* hexagonal strontium palladium oxide SrPdO3 (P6322): SevenNet-l3i5 (machine-learned potential) min. optical phonon freq. at Γ (imag. as negative) 45.15 1/cm
* Te2Se (P63mc), +3% uniaxial strain along [1-100]: rVV10 min. optical phonon freq. at Γ (imag. as negative) 22.42 1/cm
* Ca6InGaO2 (Fm-3m): vdW-DF-C09 density of states within about 0.2 eV of the Fermi energy 0.735 states/eV per atom
* delafossite YCuO2 (R-3m), +2% uniaxial strain along [11-20], other dimensions held: DFT (LDA) strain-induced change in total energy 3.603 meV/atom, uniaxial stress (tension positive) 3.831 GPa
* rhombohedral calcium gold silicide Ca2Au3Si (R-3m), fixed Ca2Pd3Si cell: DFT-HSE06 theoretical electronic band gap 0.0 eV
* orthorhombic hafnium silicide HfSi (Cmcm), fixed TiSi cell: DFT-r2SCAN dimensionless electron–phonon coupling λ_el-ph 0.139, conduction-electron mean free path at 300 K 29.46 nm
* monoclinic Cu1 S1 Te1 Y1 (Cm): HSE12 directional harmonic mean hole mass ⟨1/m_h*⟩⁻¹ 0.339 mₑ, enthalpy of mixing ΔH_mix from the P3m1 end members YCuS2 and YCuTe2 36.26 meV/atom
* chalcopyrite AgInTe2: DFT-PBEsol elastic stiffness c44 20.20 GPa, VRH Poisson's ratio 0.353, polycrystalline longitudinal sound velocity 3.257 km s⁻¹, isotropic aggregate V_S 1.552 km s⁻¹, Debye temperature derived from elastic moduli 162.0 K; vs measured: longitudinal speed of sound = 3.159 km/s (diamond-like, ceramic, ultrasonic resonance interference), transverse speed of sound = 1.504 km/s (polycrystal, 295 K, ultrasonic pulse-echo), Debye temperature = 156 K (chalcopyrite, calorimetric, 0 K value, low-temperature specific heat)
* trigonal platinum telluride PtTe2 (P-3m1), [1-100]–[11-20] shear strain: +2.25%: r²SCAN+SOC density of states within about 0.2 eV of the Fermi energy 0.388 states/eV per atom, average Fermi velocity 4.864 10⁵ m/s, strain-induced change in total energy 2.009 meV/atom, shearing stress 1.094 GPa
* TiSiO4 (I-4): DFT-PBEsol elastic stiffness c33 132.6 GPa, elastic stiffness c44 34.11 GPa, VRH Poisson's ratio 0.389, polycrystalline longitudinal sound velocity 8.693 km s⁻¹, isotropic aggregate V_S 3.706 km s⁻¹, Debye temperature derived from elastic moduli 456.0 K
* tetragonal B2 Ga1 In1 N4 (I-42m), (110) plane strained biaxially by +1.6%: PET-OMat-S (machine-learned potential) orientation-averaged phonon thermal conductivity at 300 K 15.74 W/(m·K), isotopically pure lattice thermal conductivity κ_pure at 300 K, averaged over x, y and z 15.92 W/(m·K)
* monoclinic lutetium yttrium oxide LuYO3 (P21/m): MACE-MPA-0 (machine-learned potential) bulk modulus B 79 GPa
* tetragonal W4Rh intermetallic (I4/mmm): DFT-r2SCAN atomic volume 16 Å³ per atom
* TiVMoRu (F-43m): SCAN density of states within about 0.2 eV of the Fermi energy 0.754 states/eV per atom, average Fermi velocity 4.297 10⁵ m/s
* tetragonal hafnium chromium gold carbide Hf2CrAuC (P4/mmm), under 4 GPa pressure: mBEEF theoretical electronic band gap 0.0 eV
* orthorhombic manganese tin sulfide Mn2SnS4 (Cmmm), [010]–[100] shear strain: +2.25%: DFT-PBEsol theoretical electronic band gap 0.0 eV